Calculated properties

Hf2ZrS4Se2 (C2/m) was studied in revTPSS, where its calculated largest energy gap near the Fermi level equals 0.790 eV and its calculated gap between the highest occupied and lowest unoccupied levels equals 0.790 eV.
Within PBEsol, the neutral Si vacancy (site 1 of 4) in ordered Sn0.2Si0.8C (P3m1) (30-atom cell) (remark: doubtful: the moment doesn't fit the electron count, so bands are partly filled on this k-mesh) is found to have a total magnetic moment per cell of 1.002 Bohr magnetons and a largest atomic spin magnetic moment of 0.271 Bohr magnetons.
Within LDA, a (010)-oriented surface of ordered W0.6Mo0.4 (Fmmm) (6.7 Å film) is found to have a density of states N(E) averaged over approximately EF ± 0.2 eV of 0.965 states/eV per atom.
Within PBE, Y3ScAl2N6 (C2) is found to have a heat of formation of -1.33 eV atom⁻¹.
Within PBE, a (010)-oriented surface of TiVCo2Si2 (P21/m) (5.5 Å film) is found to have an average nearest-neighbor distance ⟨dNN⟩ of 2.332 Å, a slab thickness between the outermost nuclei of 3.990 Å and a shortest interatomic distance of 2.208 Å.
Within SevenNet-0 (machine-learned potential), a (100)-oriented surface of CoPdSi2 (P21) (9.2 Å film) is found to have a γ_surf of 0.73 J m⁻².
A sheet of TaHfSe4 (P2/m) (1 layer) was studied in PBE+D3(BJ), where its WF equals 4.80 eV.
Within PBE, a (10-11)-oriented surface of ilmenite NaSbO3 (18.0 Å film) is found to have an average nearest-neighbor distance ⟨dNN⟩ of 2.062 Å, a slab thickness between the outermost nuclei of 17.64 Å and a shortest interatomic distance of 1.867 Å.
MnNiTi2O6 (R3) was studied in optB88-vdW (remark: not the ground state), where its net magnetic moment μ equals 0.70 μB per atom.
A15 Mo3Ge was studied in LDA, where its density of states N(E) averaged over approximately EF ± 0.4 eV equals 0.512 states/eV per atom.
Within PBE+rVV10L, a (001)-oriented surface of face-centered cubic Tc (15.5 Å film) (remark: doubtful: it includes the strain energy of another functional's geometry) is found to have a γ_surf of 3.38 J m⁻².
ordered NaIn0.5Al0.5 (I-4m2) was studied in PBEsol, where its cell parameter a equals 5.033 Å, its c equals 7.061 Å, its calculated density equals 3.487 g/cm3, its average nearest-neighbor distance ⟨dNN⟩ equals 3.074 Å and its average distance between Na and its 8 nearest neighbours equals 3.074 Å.
The neutral N vacancy (next to 4 Mo and 2 W) in ordered W0.5Mo0.5N (Pmm2) (32-atom cell) was studied in PBEsol, where its density of states N(E) averaged over approximately EF ± 0.4 eV equals 0.469 states/eV per atom.
N substituting for O (3-fold site) in ScHO2 (Cmc21) (25% N) was studied in rev-vdW-DF2, where its total magnetic moment per cell equals 1 Bohr magnetons and its largest atomic spin magnetic moment equals 0.571 Bohr magnetons.
zinc-blende AlAs (F-43m) was studied in GFN1-xTB (tight binding), where its mean atomic volume equals 21.7 A^3/atom. In experiments on it, the volume is 22.67 Å³/atom (diffraction).
Within MACE-MPA-0 (machine-learned potential), the (010) surface of InGaN2 (R-3m) (9.5 Å film) is found to have a γ_surf of 1.08 J m⁻².